Computed values

β-MoSi2 [P6422]
functional: PBEsol+DMFT
largest lasting moment of a d shell in the paramagnet: 0.000 μB
largest instantaneous moment of a d shell: 1.676 μB

YLu2NbO7 [Cmcm]
functional: MACE-MPA-0 (machine-learned potential)
lowest optical phonon at the zone centre (negative if imaginary): -86.76 cm⁻¹

SnPtS4 [P2/m]
functional: SCAN
theoretical band gap: 1.32 eV

CdAg4As2 [R-3m]
functional: PET-OMat-S (machine-learned potential)
volume: 19.4 Å³ per atom

InGa3Sb2As2 [P3m1], +1.2% uniaxial strain along [1-100]
functional: HSE06 hybrid DFT
theoretical band gap: 0.00 eV

C2H7N3O2 [P-1], -2.4% biaxial strain in the (010) plane
functional: HSE06+D3
theoretical smallest direct gap: 5.156 eV
hole mass (harmonic mean over directions): 3.229 m_e
energy relative to the unstrained cell: 1.402 meV/atom
mean in-plane stress, positive in tension: -0.871 GPa

wolframite-type NiMoO4, 120° spin-spiral state
functional: HSE06 hybrid DFT
net magnetic moment: 0.00 μB per atom

Zr2Ta3Cr [R-3m]
functional: PBEsol+DMFT
largest lasting moment of a d shell in the paramagnet: 0.638 μB
largest instantaneous moment of a d shell: 2.044 μB
mass enhancement of the quasiparticles: 1.159

Fe5RhPt2 [I4/mmm]
functional: DFT (PBEsol)
density of states within about 0.2 eV of the Fermi level: 1.126 states/eV per atom
spin polarisation near the Fermi level: -25.99 %
largest spin moment on one atom: 2.809 μB

AsS [C2/c]
functional: rev-vdW-DF2
volume: 24.8 Å³ per atom
lab value: volume 25.21 Å³/atom (diffraction)

BaPd2O3 [Cmmm]
functional: PBEsol+DMFT
largest lasting moment of a d shell in the paramagnet: 0.000 μB
largest instantaneous moment of a d shell: 0.791 μB

SiGeO4 [I-4]
functional: vdW-DF-cx
formation energy: -2.19 eV per atom

Cd2AlIn3S8 [R-3m]
functional: HSE06 hybrid DFT
density: 4.553 g/cm³
mean distance to the nearest neighbour: 2.507 Å
lattice constant a: 7.626 Å
lattice constant c: 18.53 Å
mean distance from the S site to its 4 nearest neighbours: 2.567 Å

Co3Si [P63/mmc], +3% uniaxial strain along [0001]
functional: r2SCAN meta-GGA
volume: 10.3 Å³ per atom

NbCu2 [P6/mmm]
functional: WC
density of states within about 0.2 eV of the Fermi level: 0.306 states/eV per atom
mean Fermi velocity: 5.421 10⁵ m/s

hexagonal Mn3Ge [P63/mmc], +0.75% uniaxial strain along [0001]
functional: PBEsol+DMFT
largest lasting moment of a d shell in the paramagnet: 3.123 μB
largest instantaneous moment of a d shell: 3.396 μB